First-principles data

* hexagonal perovskite Ba5Ta4O15: DFT (LDA) unit-cell edge length a 5.712 Å, unit-cell parameter c 11.631 Å; vs experiment: a = 5.79, c = 11.75 Å (Ba5Ta4O15 type)
* MAX-phase Ti2GeC: B3LYP unit-cell edge length a 3.105 Å, unit-cell parameter c 12.994 Å; vs experiment: a = 3.079, c = 12.93 Å (H-phase, X-ray diffraction)
* stannite copper cadmium tin selenide: optB88-vdW unit-cell edge length a 5.909 Å, unit-cell parameter c 11.592 Å; vs experiment: a = 5.831, c = 11.394 Å (stannite, 300 K)
* CsCl-type ScCu: HSE06+D3 unit-cell edge length a 3.194 Å; vs experiment: a = 3.256 Å (diffraction)
* disodium ditungstate (Na2W2O7) (space group #64): BLYP unit-cell edge length a 7.328 Å, cell length b 12.221 Å, unit-cell parameter c 15.268 Å; vs experiment: a = 7.216, b = 11.899, c = 14.716 Å (diffraction, on the paper's own axes)
* K2Au2SnS4 (space group P-1): vdW-DF2 unit-cell edge length a 7.495 Å, cell length b 8.423 Å, unit-cell parameter c 9.582 Å, lattice angle α 71.53 °, unit-cell angle β 82.71 °, unit cell angle ∠(a, b) 68.87 °
* alpha-FeP4 (space group P21/c): DFT-PBEsol unit-cell edge length a 4.572 Å, cell length b 13.551 Å, unit-cell parameter c 6.943 Å, unit-cell angle β 101.45 °
* CaWO4 (space group I41/a): DFT (r2SCAN) unit-cell edge length a 5.241 Å, unit-cell parameter c 11.345 Å; vs experiment: a = 5.25, c = 11.4 Å (scheelite)
* LuIr2 (space group Fd-3m): BEEF-vdW unit-cell edge length a 7.539 Å; vs experiment: a = 7.46 Å (diffraction)
* CsCl-type TiFe: hybrid DFT (HSE06) unit-cell edge length a 3.075 Å; vs experiment: a = 2.976 Å
* CsBa2SnS4Cl (space group #14): vdW-DF-cx unit-cell edge length a 9.958 Å, cell length b 8.788 Å, unit-cell parameter c 12.427 Å, unit-cell angle β 90.83 °
* α-quartz-type gallium(III) arsenate: revTPSS unit-cell edge length a 5.063 Å, unit-cell parameter c 11.580 Å; vs experiment: a = 4.997, c = 11.386 Å (experimental value quoted from Cambon et al.)
* zinc-blende aluminium arsenide (space group #216): OFR2 unit-cell edge length a 5.664 Å; vs experiment: a = 5.661 Å (zincblende, 298 K)
* double perovskite caesium sodium bismuth chloride: r2SCAN+D4 unit-cell edge length a 10.829 Å; vs experiment: a = 10.843 Å (298 K, diffraction)
* corundum-type Mg4Ta2O9 (space group P-3c1): HSE06+D3 unit-cell edge length a 5.111 Å, unit-cell parameter c 13.891 Å; vs experiment: a = 5.165, c = 14.046 Å (diffraction)
* YAuGe (space group #186): PBE0 unit-cell edge length a 4.440 Å, unit-cell parameter c 7.301 Å; vs experiment: a = 4.406, c = 7.301 Å (single crystal, 295 K, single-crystal X-ray diffraction)